DFT results

Calculations on YScO3 [P63/mmc] (+3% biaxial strain in the (0001) plane) with PET-OMat-S+D3(BJ) (machine-learned potential) yield a cell volume per atom of 13.9 A^3/atom.
With SevenNet-0 (machine-learned potential), we obtain for EuGe2-type calcium disilicide a cell volume per atom of 21.7 A^3/atom. In experiments on it, the volume is 22.25 Å³/atom (diffraction).
With MACE-MPA-0 (machine-learned potential), we obtain for Ti2NaCAs [P4mm, #99] a cell volume per atom of 19.9 A^3/atom.
Calculations on wurtzite germanium carbide [P6_3mc, #186] with GFN1-xTB (tight binding) yield a cell volume per atom of 12.4 A^3/atom.
With r²SCAN, we obtain for MoHfK2S6 [P4/mmm, #123] (at 6 GPa) a cell volume per atom of 21.6 A^3/atom.
With GGA-PBE, we obtain for MnCrO4 [Cmmm, #65] (+2.4% uniaxial strain along [001]) a cell volume per atom of 9.6 A^3/atom. When unstrained MnCrO4 (Cmcm) is measured, the volume is 12.84 Å³/atom (298 K, diffraction).
Calculations on La2ScAl3O9 [Cmmm] with GGA-PBE yield a cell volume per atom of 10.6 A^3/atom.
With GGA-PBE, we obtain for Al2Mo [Fm-3m] a cell volume per atom of 18.8 A^3/atom.
Calculations on Nb3WO8 [Pmmm, #47] with PET-OMat-S (machine-learned potential) yield a cell volume per atom of 12.3 A^3/atom.
With MACE-MPA-0 (machine-learned potential), we obtain for yttrium niobate [Cmmm, #65] (at 4.5 GPa) a cell volume per atom of 13.4 A^3/atom. When YNbO4 (C2/c) at ambient pressure is measured, the volume is 12.22 Å³/atom (diffraction).
With PET-OMat-S (machine-learned potential), we obtain for β-silicon carbide a cell volume per atom of 10.5 A^3/atom. In experiments on SiC (F-43m), the volume is 10.35 Å³/atom (diffraction).
Calculations on SnZrC2 [P-4m2, #115] with MACE-MPA-0 (machine-learned potential) yield a cell volume per atom of 16.3 A^3/atom.